crystal	symmetry	system	method	remark	calculated energy band gap [eV]	measured
C₂F₄	P2₁/c	1 GPa	DSH	-	9.9	-
Pd₂CuZn	P1̄	-	DFT-HSE06	-	0.0	-
Cs₂SrMgBi₂	P4̄m2	-	DFT-HSE06	-	1.1	-
BaAl₂S₄	I422	-	HISS	-	5.3	BaAl2S4 (cubic, Pa-3): band gap = 4.1 eV
Al₄As₃Sb	Pmm2	+0.5% biaxial strain parallel to (001)	DFT-r2SCAN	-	1.2	-
AgZn₅	P6̄2m	-	DFT-HSE06	-	0.0	-
Li₂CaI₄	C2/m	-	LC-ωPBE	-	9.9	-
Cd₂SnHgS₂Te₂	Cm	-	DFT-HSE06	-	0.0	-
Ba₃HfZr₂O₉	P3̄m1	applied [0001]–[112̄0] shear of +3.38%	GW (G0W0 from r²SCAN)	-	4.8	-
K₂HSBr	P2₁/m	-	DFT-r2SCAN	-	4.0	-
B₃AlP₃As	Amm2	4.5 GPa	HSE12	-	0.7	-
FeVF6	Fm-3m	-	LDA+U	not the ground state	0.0	-
BaY₂O₄	Cmcm	-	HSEsol	-	4.3	-
BiMoN3	Cmcm	-	DD-r²SCANH	-	0.9	-
SrMg₂H₆	P4/mmm	-	LAK	-	3.4	-
NaSrSb	F4̄3m	-	rMGGAC	-	2.3	-
RbKCaH₄	I4mm	applied [001]–[100] shear of +1.8%	RS-DDH	-	6.0	-
LiO	P6̄m2	-	WC	-	1.9	LiO (P63/mmc): optical gap = 3.0 eV (powder, 295 K, UV/Vis diffuse reflectance)
CsRbZn₂I₆	Cm	-	DFT-r2SCAN	-	3.7	-
Pt₆In₂N	Fm3̄m	-	r²SCAN+SOC	-	0.0	-
Si2CGe	R3m	-	LAK	-	0.0	-
Ce2AuZnSi2	P-6m2	-	DFT-PBEsol	-	0.0	-
AgCuAl2Se4	I-42m	-	WC	-	0.5	-
Cs₂NaInH₆	Fm3̄m	1.5 GPa	TPSSh	-	2.4	-
KTaF₆	R3̄	-	DFT-HSE06	-	8.7	-
In₄P₃Sb	R3m	-	optB88-vdW	-	0.0	-
Pb₃In₂O₅Se	P4/mmm	-	DFT-HSE06	-	0.7	-
AuInS₂	P4̄m2	-	DFT-HSE06	-	0.3	-
MgCu2SiSeTe3	Cm	+2.25% biaxial strain in the (001) plane	DFT-PBEsol	-	0.6	-
AgAlS₂	P3m1	-	DD-r²SCANH	-	3.2	AgAlS2 (I-42d): band gap = 3.13 eV (single crystal, room-temperature gap)
ScSI	R3̄m	with the lattice vectors of YSI	HSE06+D3(BJ)	-	2.8	-
wurtzite BP	-	uniaxially strained by +2% along [112̄0]	evGW@r²SCAN	-	1.7	unstrained BP (F-43m): band gap = 2.0 eV (300 K)